Calculated properties

At the PBEsol level, ordered In₀.₅Ga₀.₅P₀.₅As₀.₅ [R3m, #160] shows a mean atomic volume of 24.0 Å3/atom.
At the PET-OMat-S (machine-learned potential) level, WTiCN [P2/m, #10] shows a Hill shear modulus of 144.9 GPa, a Young's modulus (Voigt–Reuss–Hill average) of 372.6 GPa, a Poisson's ratio (Hill) of 0.285, a vL (polycrystal) of 6.724 km s⁻¹, an aggregate shear-wave velocity VS of 3.684 km s⁻¹ and a ΘD (elastic) of 567.2 K.
At the SevenNet-l3i5 (machine-learned potential) level, 3C-silicon carbide [F-43m, #216] (uniaxially strained by +3% along [110], zero transverse strain) shows a total energy per atom referenced to zero strain of 11.42 meV atom⁻¹ and a uniaxial tensile stress (negative in compression) of 11.48 GPa.
At the PBEsol level, CsLaS₂ [R-3m, #166] ((0001) plane strained biaxially by +2%) shows a strain perpendicular to the (0001) plane of -1.469 %.
According to LDA, Rb2GeSe3 [C2/m] has an electron effective mass of 0.86 m₀.
According to PBE, ordered ZnSn₀.₅Ge₀.₅O₃ [R3, #146] (remark: doubtful) has a harmonic mean of the directional hole effective masses of 2.747 m₀.
At the GFN1-xTB (tight binding) level, omega-titanium shows a mean atomic volume of 18.2 Å3/atom. In experiments on Ti (P63/mmc), the volume is 17.64 Å³/atom (diffraction).
According to GFN1-xTB (tight binding), NbWS2Se2 [P-6m2] has a DOS near EF (about ±0.2 eV) of 0.844 states/eV per atom.
According to PBEsol, Li₂InSn [Fm-3m, #225] has a mean atomic volume of 19.0 Å3/atom.
According to optB88-vdW, YGaN2 [R-3m] has a harmonic mean of the directional hole effective masses of 0.680 m₀.
At the LDA level, ordered In₀.₅Ga₀.₅N [P3m1, #156] shows a Hill shear modulus of 71.07 GPa, a Young's modulus (Voigt–Reuss–Hill average) of 185.4 GPa, a C11 of 252.0 GPa, a C12 of 110.4 GPa and a C13 of 95.42 GPa.
At the PBE level, SrScCuS₃ [Cmcm, #63] (lattice fixed to that of SrLuCuS₃) shows an average distance from each atom to its closest neighbor of 2.498 Å and an average distance from the Sc site to its 6 nearest neighbors of 2.668 Å.
At the rigid-ion Morse (force field) level, BTO [Amm2, #38] ((010) plane strained biaxially by -4.5%) (remark: doubtful) shows a total energy per atom referenced to zero strain of 61.89 meV atom⁻¹ and a mean biaxial stress (tension positive) of -18.39 GPa.
According to PBE, Ag2Cu3NiSn2 [R3m] (at 3 GPa) has a lattice constant a of 4.434 Å, a c lattice constant of 22.07 Å, a crystallographic density Dx of 9.314 g/cm³, an average distance from each atom to its closest neighbor of 2.633 Å, a shortest Sn–neighbor distance in the first coordination shell of 2.679 Å and a maximum first-shell bond length around tin of 3.054 Å.
At the rev-vdW-DF2 level, GeBi₂Te₄ [R-3m, #166] ((0001) plane strained biaxially by -1%) shows a mean atomic volume of 32.2 Å3/atom. As measured, unstrained GeBi2Te4 (R-3m) has a volume of 29.61 Å³/atom (diffraction).
According to PBEsol, TaSi₄Ge₅ [Cm, #8] has a crystallographic density Dx of 4.923 g/cm³, an average distance from each atom to its closest neighbor of 2.403 Å, a lattice constant a of 20.93 Å, a unit-cell edge length b of 3.878 Å, a c lattice constant of 5.666 Å and a lattice parameter β (conventional cell) of 105.6 degrees.
At the r2SCAN+D3(BJ) level, Sn₃S₂Se₄ [P3m1, #156] (uniaxially strained by +1.5% along [1-100], zero transverse strain) shows an electron effective mass of 0.37 m₀.
At the LDA level, ordered SnTe₁.₅S₀.₅ [Cm, #8] (+3% biaxial strain parallel to (010), zero out-of-plane strain) shows a DOS near EF (about ±0.4 eV) of 0.453 states/eV per atom.
At the PBE level, PdAu₂InSn [P3m1, #156] shows a mean atomic volume of 21.6 Å3/atom.
According to revPBE, ordered Mg₀.₇₅Cd₀.₁₂₅Zn₀.₁₂₅O [P4/mmm, #123] ((001) plane strained biaxially by +1.5%) has a calculated energy gap of 1.46 eV.
At the TPSS level, TiWPtAl [P4mm, #99] shows a DOS near EF (about ±0.2 eV) of 0.776 states/eV per atom and an average Fermi velocity of 3.461 10⁵ m/s.
According to PBE+D3(BJ), tetragonal copper iodide (uniaxially strained by +1% along [110]) has a mean atomic volume of 25.4 Å3/atom. Measurements on unstrained CuI (F-43m) find a volume of 29.08 Å³/atom (diffraction).
At the MACE-MPA-0+D3(BJ) (machine-learned potential) level, Be₃Cd₂Zn₂Se₇ [R3m, #160] shows a bulk modulus B of 65 GPa.
According to r2SCAN, bct tin [I4/mmm, #139] has a C13 of 49.58 GPa, a C33 of 47.26 GPa, a C44 of 18.42 GPa, a Poisson's ratio (Hill) of 0.442, a vL (polycrystal) of 2.791 km s⁻¹ and an aggregate shear-wave velocity VS of 0.900 km s⁻¹. Measurements on Sn (I41/amd) find a longitudinal speed of sound of 3.32 km/s (298 K) and a transverse speed of sound of 1594 m/s, or 1.594 km/s (293 K). Measurements on Sn (β (white), I41/amd) find a Poisson's ratio of 0.332.